PBEsol+D3(BJ) run on famatinite-type Cu3AsSe4 finished: N(E) within ~0.2 eV of EF = 0.339 states/eV per atom
r²SCAN run on tetragonal Al2CuAgTe4 (I-4, tetragonal), (100) plane strained biaxially by +3%, remaining dimensions unchanged (remark: doubtful) finished: ε(0) = 10.5
HSE06 run on RbFeO6Cl (P312) finished: net magnetic moment μ = 0.22 Bohr magnetons per atom
HSE06 run on monoclinic GaAlIn2N3As (Cm, monoclinic) finished: formation enthalpy = -0.17 eV per atom
MGGAC run on Pt (Fm-3m), +2.25% biaxial strain in the (111) plane finished: ρ0λ within the basal plane = 4.652 10⁻¹⁶ Ω m², ρ0 × λ (∥ c) = 3.201 10⁻¹⁶ Ω m²
r²SCAN run on rhombohedral Ga7P3Bi2Sb2 (R3m, rhombohedral) finished: density ρ = 5.701 g/cm^3, average nearest-neighbor distance = 2.494 Å, lattice constant a = 4.175 Å, c = 71.90 Å, average distance from the Bi site to its 4 nearest neighbors = 2.670 Å
HISS run on monoclinic NiTe5 (P2/m, monoclinic) finished: cell volume per atom = 28.3 Å³ per atom
r2SCAN+SOC run on tetragonal AlCu5Ag2 (I4/mmm, tetragonal) finished: N(E) within ~0.2 eV of EF = 0.248 states/eV per atom
LDA run on HfCrSi2C4 (P3m1) finished: N(E) within ~0.2 eV of EF = 0.264 states/eV per atom, spin polarisation near the Fermi level = 14.54 %, largest atomic spin magnetic moment = 1.680 μ_B
HISS run on TaNiCu2 (P4mm) finished: N(E) within ~0.2 eV of EF = 0.411 states/eV per atom, average band velocity magnitude at EF = 5.245 10⁵ m/s
HSE06 run on rhombohedral SrSe (R3m, rhombohedral) finished: cell volume per atom = 31.1 Å³ per atom; vs expt.: SrSe (Fm-3m): volume = 30.23 Å³/atom (diffraction)
r²SCAN run on monoclinic GaNaBr3 (C2/m, monoclinic) finished: average distance from the Na site to its 9 nearest neighbors = 3.517 Å